Computed values

tetragonal La2Cr2O3S2 in I4/mmm was studied in HSE (remark: not the ground state), where its maximum atom-resolved spin moment equals 3.279 Bohr magnetons. rhombohedral CrAlF6 in R-3 was studied in DFT-LDA, where its maximum atom-resolved spin moment equals 2.636 Bohr magnetons. Within HSE03, rhombohedral CaNi4O8 in R-3m is found to have a maximum atom-resolved spin moment of 1.731 Bohr magnetons. Within DFT-LDA, orthorhombic NiCuC4N4 in Cmcm (remark: doubtful: the run may have ended in a false, metastable or unconverged electronic or spin state) is found to have a maximum atom-resolved spin moment of 0.000 Bohr magnetons. orthorhombic copper metagermanate was studied in HSE06+D3(BJ) (remark: not the ground state), where its maximum atom-resolved spin moment equals 0.776 Bohr magnetons. tetragonal LaTi2InC in P4/mmm (lattice parameters set to LaTi2AlC values) was studied in r²SCAN+SOC, where its maximum atom-resolved spin moment equals 0.622 Bohr magnetons and its maximum absolute local orbital moment equals 0.013 Bohr magnetons. monoclinic Ca2MnN2 in C2/m was studied in GGA-PBEsol, where its maximum atom-resolved spin moment equals 1.470 Bohr magnetons. Within HSE, orthorhombic Cu2CdVS2Se2 in Fmm2 (lattice parameters set to Cu2CdSnS2Se2 values) is found to have a maximum atom-resolved spin moment of 1.182 Bohr magnetons. Within WC, rhombohedral BaVF6 in R-3m is found to have a maximum atom-resolved spin moment of 0.937 Bohr magnetons. Experiment gives Nd2O3 (P-3m1) an ordered moment of 1.87 μB (for Nd, give or take 0.1, at 0.28 K, by neutron diffraction, on a polycrystal). Within mBEEF, monoclinic neodymium sesquioxide in C2/m is found to have a maximum atom-resolved spin moment of 2.717 Bohr magnetons. hexagonal NdHI2 in P6_3/mmc (+1.5% shear, axes [11-20] and [0001]) was studied in HSE06+D3(BJ), where its maximum atom-resolved spin moment equals 2.845 Bohr magnetons. Within r²SCAN, rhombohedral RuCuBi2O6 in R3 (P = 4 GPa) (remark: not the ground state) is found to have a maximum atom-resolved spin moment of 1.375 Bohr magnetons.